orthorhombic BaI2 (Pnma) was studied in vdW-DF-cx, where its a-axis lattice constant equals 8.778 Å, its b lattice parameter equals 5.226 Å and its lattice constant c equals 10.606 Å. As measured, BaI2 (Pnma) has a = 8.922, b = 5.304, c = 10.695 Å (quoted from Brackett et al., on the paper's own axes).